## InAlO3 (P6_3/mmc)
HSEsol results
calculated direct band gap: 4.258 eV

## LaIn2BO6 (R32)
HSE06@PBE results
calculated direct band gap: 2.729 eV

## hafnium(IV) nitride (I-43d)
DFT (LDA) results
calculated direct band gap: 1.766 eV
experiment: Hf3N4 (cubic Th3P4 type, I-43d): band gap = 1.8 eV (nearly direct; spectroscopy combined with theory, soft X-ray spectroscopy)

## Al8AsP3Sb4 (R3m), [11-20] axis strained uniaxially by +2%
DFT (PBEsol) results
calculated direct band gap: 0.211 eV

## MgZnO2 (P3m1)
LDA (VWN) results
calculated direct band gap: 1.667 eV
experiment: MgZnO2 (alloy, P63mc): band gap = 4.5 eV (film)

## Pb3ZrTi2O9 (Pmm2), +1% biaxial strain in the (001) plane
hybrid DFT (HSE06) results
calculated direct band gap: 3.625 eV

## zinc metastannate (R32), P = 2.5 GPa
HSE06@PBE results
calculated direct band gap: 3.143 eV
experiment: ZnSnO3 (R-3) at ambient pressure: optical gap = 3.7 eV (at an unstated temperature, by optical absorption)

## SnGeBi4S8 (C2/m)
rev-vdW-DF2 results
calculated direct band gap: 0.585 eV

## CdMg4S3Se2 (R3m)
HSE03 results
calculated direct band gap: 2.975 eV

## Hf2ZrS3Se3 (P3m1), -1.5% biaxial strain in the (0001) plane
r²SCANh results
calculated direct band gap: 1.798 eV

## GeSiC2 (R3m)
HSE06@PBE results
calculated direct band gap: 3.680 eV

## WMoSe4, two-dimensional structure, -1.2% in-plane biaxial strain
HSE06@PBE results
remark: doubtful: the step to a band edge, which was taken from another method's bands, may not hold here
calculated direct band gap: 2.072 eV